Calculated properties

PBEsol predicts that a sulfur atom occupying a boron lattice site in monoclinic Mg2B in C2/m, monoclinic (on 1 of 18 sublattice sites) has a substitutional energy of 0.49 eV.
N12 gives the (010) surface of La2IrPd in P21/m (4.4 Å film) an E_vac − EF of 1.98 eV.
PBEsol predicts that monoclinic Mg3Au2Zn4 in C2/m, monoclinic has an enthalpy of formation of -0.26 eV per atom.
PBEsol gives a phosphorus atom occupying a nickel lattice site in hexagonal barium nickel trioxide in P63mc, hexagonal (dopant: P, 25%) a total magnetic moment per cell of 1 Bohr magnetons and a maximum local spin moment of 0.582 Bohr magnetons.
OFR2 gives tetragonal Y5SnSe4 in I4/m, tetragonal a DOS within ~0.4 eV of EF of 0.428 states/eV per atom.
PBEsol gives a gold atom occupying a silicon lattice site in ε-FeSi-type nickel monosilicide (on 1 of 16 sublattice sites) a substitutional energy of -0.11 eV.
optPBE-vdW gives Li substituting for Ag in BaSr2Ag6 in P6/mmm (1 in 18) (remark: doubtful: it includes the strain energy of another functional's geometry) a substitutional energy of 0.24 eV.
SevenNet-l3i5 (machine-learned potential) gives triclinic MgBeGe2P3Sb in P1, triclinic a volume of 21.9 Å³/atom.
HSE06 predicts that neutral antisite platinum on the titanium sublattice in orthorhombic Ti2PtPd in Cmmm, orthorhombic (32-site supercell) has a DOS within ~0.4 eV of EF of 0.775 states/eV per atom.
r2SCAN predicts that a (100) slab of monoclinic MnFeSi2 in P21, monoclinic (13.3 Å thin film) (remark: doubtful) has an E_vac − EF of 4.28 eV.
HSE06 gives trigonal Ag4Cu5 in P3m1, trigonal an enthalpy of formation of 0.09 eV per atom.
r2SCAN+D3(BJ) gives monoclinic bismuth orthoborate in P21/c, monoclinic a volume of 12.9 Å³/atom. Experiment gives it a volume of 13.07 Å³/atom (diffraction).
r2SCAN-L predicts that a tantalum atom occupying a titanium lattice site in C15 TiCr2 (on 1 of 8 sublattice sites) has a DOS within ~0.4 eV of EF of 0.652 states/eV per atom.
PET-OMat-S (machine-learned potential) gives tetragonal Mg2ZnCdS3Se in P4/mmm, tetragonal (remark: doubtful: the cell and its end members may not have kept one structure) an excess enthalpy over a mechanical mixture of P4/mmm Mg2Cd2S3Se and P4/mmm Mg2Zn2S3Se of 21.59 meV per atom.
PBEsol gives cubic NiAlPb in F-43m, cubic a DOS within ~0.4 eV of EF of 0.370 states/eV per atom.
PBEsol gives a (0001) surface slab of MnAu3 (ca. 9 Å thick, outermost gold exchanged for platinum) an E_vac − EF of 5.28 eV.